Within DFT (r2SCAN), the (107) face of Cu6CaAs4 (I4/mmm, no. 139) is found to have a surface energy per unit area of 0.57 J/m2. CaCdTe2 (I-42d) was studied in r2SCAN+rVV10, where its ρ_calc equals 4.34 g/cm^3, its E_hull (compound itself excluded from the hull) equals 192 meV atom⁻¹ and its atomization energy per atom equals 3.17 eV per atom. Within DFT (r2SCAN), Al2SiS (I-42d) is found to have a shear elastic modulus of 38 GPa and a Young modulus of 98 GPa. The (110) face of Cr3Al3Li4Sb2O16 (Cm, no. 8) was studied in r2SCAN+U (remark: may be polar), where its surface energy per unit area equals 1.96 J/m2. Within AFQMC on cohesion (against r2SCAN+rVV10), BiCl3 (R3m, no. 160) is found to have an AFQMC correction to the cohesive energy of -0.05 eV per atom. Within hybrid DFT (HSE06), PtGeTe (P2_13, no. 198) is found to have a computed direct gap Eg^dir of 0.87 eV. The (11-2) surface of Fe6Ga (C2/m) was studied in DFT (r2SCAN), where its surface energy per unit area equals 2.28 J/m2. Within DFT (r2SCAN), the (131) face of Ni5Mn (Cmmm, no. 65) is found to have an electron work function of 4.77 eV. Within DFT (r2SCAN), Al3Sr2Si (Pmm2, no. 25) is found to have an average volume per atom of 26.6 Å^3/atom. In the lab, Mn2LiKSi4O12 (C2/m) shows a volume of 11.74 Å³/atom (diffraction). Mn2LiKSi4O12 (C2/m, no. 12) was studied in r2SCAN+U, where its average volume per atom equals 11.8 Å^3/atom. Within DFT (r2SCAN), Co4NaAs12 (Im-3, no. 204) is found to have a net spin moment of 0.06 μB/atom. Within DFT (r2SCAN), Ti8C5 (R-3m, no. 166) is found to have a computed band gap of 0.00 eV. ZnCuFe (P4/nmm, no. 129) was studied in DFT (r2SCAN), where its ρ_calc equals 8.32 g/cm^3, its E_hull (compound itself excluded from the hull) equals 75 meV atom⁻¹, its atomization energy per atom equals 3.34 eV per atom and its DOS at EF equals 0.44 per eV per atom. monoclinic As2Te3 was studied in r2SCAN+D4, where its net spin moment equals 0.00 μB/atom. Within hybrid DFT (HSE06), ordered HgSe0.875S0.125 (F-43m, no. 216) is found to have a computed band gap of 0.00 eV. In the lab, AlN (P63mc) shows a formation enthalpy of -76.5 kcal/mol (298 K). Within DFT (r2SCAN), AlN is found to have an enthalpy of formation of -1.63 eV per atom. Experimentally, ZrCaO3 (Pnma) has a formation enthalpy of -1766.9 kJ/mol (perovskite, 298.15 K). Within hybrid DFT (HSE06), orthorhombic ZrCaO3 is found to have an enthalpy of formation of -3.42 eV per atom. Ni3Sc2Si4 (Cmce, no. 64) was studied in the RPA on the bulk modulus (on r2SCAN's orbitals), where its bulk modulus in the random-phase approximation equals 151 GPa. MgBa2C6O6N6 (R-3, no. 148) was studied in DFT (r2SCAN), where its enthalpy of formation equals -1.32 eV per atom. ceria (CeO2) (Fm-3m) was studied in DFT (r2SCAN), where its net spin moment equals 0.00 μB/atom. The (100) surface of Hf6NiAl2 (Ama2) (no spin) was studied in DFT (r2SCAN), where its surface energy per unit area equals 2.16 J/m2. Within hybrid DFT (HSE06), chalcopyrite SnMgP2 is found to have a computed direct gap Eg^dir of 2.10 eV and a computed band gap with SOC of 2.09 eV. InCd2AgS4 (Pmn2_1, no. 31) was studied in r2SCAN+rVV10, where its shear elastic modulus equals 15 GPa and its Young modulus equals 41 GPa. SnPtZr (F-43m, no. 216) was studied in hybrid DFT (HSE06), where its net spin moment equals 0.00 μB/atom.